Computed values

Crystal & Symmetry & Case & Functional & Remark & Result & lab value \\
\hline
Ta2NbHfN4 & Pmm2 & - & rVV10 & - & DOS near E$_F$ (about ±0.2 eV) 0.446 states/eV per atom & - \\
monoclinic CaMg$_5$Se$_6$ & C2/m & - & r2SCAN & - & lowest Γ-point phonon frequency excluding acoustic modes (imaginary reported as negative) 94.11 1/cm; ⟨ε$_∞$⟩ 5.691; long-wavelength index of refraction (isotropic average) 2.386 & - \\
Fr2SnCl4 & I4/mmm & - & PET-MAD-S 1.6 (machine-learned potential) & - & formation enthalpy -1.81 eV atom⁻¹ & - \\
monoclinic Cl$_2$HfI$_4$K$_2$ & C2/m & under uniaxial strain of +2.4% in the [001] direction, other dimensions fixed & r2SCAN & - & energy relative to the unstrained structure 1.536 meV/atom; axial stress under uniaxial loading (tensile positive) 0.511 GPa & - \\
orthorhombic ordered Si$_{0.5}$Ge$_{0.5}$ & Fmmm & at 2 GPa & r2SCAN & without LO-TO splitting & highest Γ-point phonon frequency 512 1/cm & Si0.5Ge0.5 (diamond-type random alloy, Fd-3m): highest zone-centre phonon 490 cm⁻¹ (film, 300 K, Raman scattering) \\
trigonal Pb$_5$SiSn$_2$ & P3m1 & - & HSEsol & - & atomic volume 35.5 Å³/atom & - \\
rhombohedral O$_8$Se$_2$SnTl$_2$ & R$\bar{3}$m & - & SevenNet-l3i5 (machine-learned potential) & - & G$_{VRH}$ 2.85 GPa; Hill Young's modulus E$_H$ 8.11 GPa; elastic tensor component C$_{11}$ 36.22 GPa; elastic tensor component C$_{12}$ 31.99 GPa; elastic tensor component C$_{13}$ 8.21 GPa; elastic tensor component C$_{33}$ 16.59 GPa & - \\
Ca2AuP & R3m & - & r2SCAN & - & atomic volume 27.1 Å³/atom & - \\